Formula, Symmetry, Functional, Remark, net magnetic moment μ [Bohr magnetons per atom], experiment
monoclinic B3 Ca4 O10 Y1, Cm, r2SCAN, -, 0.00, -
orthorhombic Br3 Cu2 Rb1, Cmcm, r²SCAN+rVV10, -, 0.00, -
monoclinic Cd3 I3 P1, Pm, r2SCAN, -, 0.00, -
monoclinic Bi1 Cr1 O3, C2/c, PBE, -, 0.00, "saturation moment per atom = 0.01 μB (in a saturating field, approximate weak net moment of antiferromagnet, below 120 K)"
fergusonite ErNbO4, -, HSE06, 4f moments left out, 0.00, -
tetragonal F5 Re1, I4/m, r²SCAN+rVV10, -, 0.00, -
cubic Ce1 Cs2 I6 K1, Fm-3m, r²SCAN+U, the magnetic order is undecided, 0.10, -
monoclinic K2 Mn3 S4, P2/c, r²SCAN+rVV10, -, 0.00, -
Hg2HfF8, I-42m, r2SCAN, -, 0.00, -
Th3P4-type Ti3N4, I-43d, PBE, -, 0.00, -
monoclinic Fe3 Ir1 Sb8, P2/m, r2SCAN, the magnetic order is undecided, 0.21, -
CsLi(BF4)2, P-4, r2SCAN, -, 0.00, -
tetragonal H1 Ti1, P4/nmm, r2SCAN, -, 0.00, -
L10 FeNi, P4/mmm, PBE, -, 1.64, "FeNi (alloy, Fm-3m): saturation moment per atom = 1.64 μB (magnetic induction)"
tetragonal Fe1 Ga2 Mn5, P-4m2, r²SCAN+rVV10, -, 0.36, -
MgTiTe2, P-3m1, PBEsol, -, 0.00, -